{"formula": "Lu3O7Ta", "sg": "C222_1, orthorhombic", "xc": "DFT (PBEsol)", "mean atomic volume [Å³/atom]": 12.6}
{"formula": "AcNa2S4Y", "sg": "P2/m, monoclinic", "xc": "MS-PBEl", "mean atomic volume [Å³/atom]": 25.7}
{"formula": "MoPd5", "sg": "P-62m", "xc": "EAM (force field)", "mean atomic volume [Å³/atom]": 15.4}
{"formula": "3R-molybdenum(IV) selenide", "case": "-1.2% isotropic strain within the (0001) plane", "xc": "GFN1-xTB (tight binding)", "remark": "doubtful: it relaxed to a cell whose proportions differ from the given one's by over 8%", "mean atomic volume [Å³/atom]": 19.8}
{"formula": "Al9CuMoW", "sg": "P312, trigonal", "xc": "MACE-MPA-0 (machine-learned potential)", "mean atomic volume [Å³/atom]": 14.8}
{"formula": "Cd4HgSTe4", "sg": "R3m, rhombohedral", "xc": "HSEsol", "mean atomic volume [Å³/atom]": 32.0}
{"formula": "Au2HfTi", "sg": "P4mm, tetragonal", "xc": "r²SCAN-L", "mean atomic volume [Å³/atom]": 18.3}
{"formula": "AlInSb2", "sg": "Cmmm, orthorhombic", "xc": "PET-OMAD-S (machine-learned potential)", "mean atomic volume [Å³/atom]": 25.9}
{"formula": "LuTaO4 (lutetium orthotantalate)", "sg": "P2/c, monoclinic", "experiment": "volume = 11.92 Å³/atom (diffraction)", "xc": "hybrid DFT (HSE06)", "mean atomic volume [Å³/atom]": 12.4}
{"formula": "Ag2Br2Cl2Hg", "sg": "C2, monoclinic", "xc": "PET-OMAD-S+D3(BJ) (machine-learned potential)", "mean atomic volume [Å³/atom]": 26.2}
{"formula": "Mg3O4Zn", "sg": "P3m1, trigonal", "case": "under uniaxial strain of +1% in the [0001] direction", "xc": "rigid-ion Morse (force field)", "mean atomic volume [Å³/atom]": 12.0}
{"formula": "Zn2SiO4 (zinc orthosilicate)", "sg": "Imma, orthorhombic", "experiment": "Zn2SiO4 (R-3): volume = 12.42 Å³/atom (diffraction)", "xc": "HISS", "mean atomic volume [Å³/atom]": 9.6}
{"formula": "In2SSn", "sg": "I-42d, tetragonal", "case": "-0.75% isotropic strain within the (001) plane", "xc": "DFT (r2SCAN)", "mean atomic volume [Å³/atom]": 30.9}
{"formula": "MgNiO2", "sg": "Pmmm, orthorhombic", "xc": "PET-OMat-S (machine-learned potential)", "mean atomic volume [Å³/atom]": 9.5}
{"formula": "hcp Ir", "sg": "P63/mmc", "experiment": "Ir (Fm-3m): volume = 14.15 Å³/atom (diffraction)", "xc": "GFN1-xTB (tight binding)", "mean atomic volume [Å³/atom]": 15.4}
{"formula": "AuPd2Sn", "sg": "Fm-3m, cubic", "xc": "hybrid DFT (HSE06)", "mean atomic volume [Å³/atom]": 16.8}
{"formula": "LaRh2Zn3", "sg": "P6/mmm, hexagonal", "case": "under uniaxial strain of -1% in the [1-100] direction", "xc": "PET-MAD-S 1.6 (machine-learned potential)", "mean atomic volume [Å³/atom]": 17.3}
{"formula": "AlPS4", "sg": "I-4", "experiment": "AlPS4 (P222): volume = 23.99 Å³/atom (diffraction)", "xc": "DFT (PBEsol)", "mean atomic volume [Å³/atom]": 21.9}
{"formula": "MnN (manganese mononitride)", "sg": "I4/mmm, tetragonal", "xc": "DFT (r2SCAN)", "mean atomic volume [Å³/atom]": 9.2}
{"formula": "Cl4CsKPd", "sg": "Pmmm, orthorhombic", "case": "+3% isotropic strain within the (001) plane", "xc": "DFT (PBEsol)", "mean atomic volume [Å³/atom]": 33.7}
{"formula": "LaPtAs", "sg": "P63/mmc", "xc": "DFT (PBEsol)", "mean atomic volume [Å³/atom]": 21.9}
{"formula": "Al2GaN3", "sg": "P4/nmm, tetragonal", "xc": "DFT (PBEsol)", "mean atomic volume [Å³/atom]": 8.7}
{"formula": "Al2AsSb", "sg": "P-4m2, tetragonal", "case": "2/2 SL", "xc": "DFT (PBEsol)", "mean atomic volume [Å³/atom]": 25.9}
{"formula": "Ga2AlN2Sb", "sg": "P3m1", "xc": "hybrid DFT (HSE06)", "mean atomic volume [Å³/atom]": 16.2}
{"formula": "CsLa2O4Rb", "sg": "P-6m2, hexagonal", "case": "+1.5% isotropic strain within the (0001) plane", "xc": "TM", "mean atomic volume [Å³/atom]": 20.6}
{"formula": "Co2N (dicobalt nitride)", "sg": "Pnnm, orthorhombic", "case": "+2.4% isotropic strain within the (001) plane", "experiment": "unstrained Co2N (Pnnm): volume = 9.52 Å³/atom (diffraction)", "xc": "DFT (PBEsol)", "mean atomic volume [Å³/atom]": 9.0}
{"formula": "Ca2Ta2O7 (calcium pyrotantalate)", "sg": "Fd-3m, cubic", "experiment": "volume = 12.67 Å³/atom (diffraction)", "xc": "GAM", "mean atomic volume [Å³/atom]": 13.3}
{"formula": "BBiGa3P3", "sg": "Amm2, orthorhombic", "xc": "PET-OMat-S (machine-learned potential)", "mean atomic volume [Å³/atom]": 21.0}
{"formula": "AlGaIn2N4", "sg": "R3m, rhombohedral", "xc": "SevenNet-l3i5 (machine-learned potential)", "mean atomic volume [Å³/atom]": 13.6}
{"formula": "H2IK", "sg": "Pmmn, orthorhombic", "xc": "DFT (r2SCAN)", "mean atomic volume [Å³/atom]": 32.5}
{"formula": "CdHgMg2S2Se2", "sg": "Pmm2, orthorhombic", "case": "+1.5% isotropic strain within the (010) plane", "xc": "DFT-LDA", "mean atomic volume [Å³/atom]": 25.1}
{"formula": "KO (dipotassium peroxide)", "sg": "C2/m, monoclinic", "experiment": "KO (Cmce): volume = 19.10 Å³/atom (diffraction)", "xc": "DFT-LDA", "mean atomic volume [Å³/atom]": 17.6}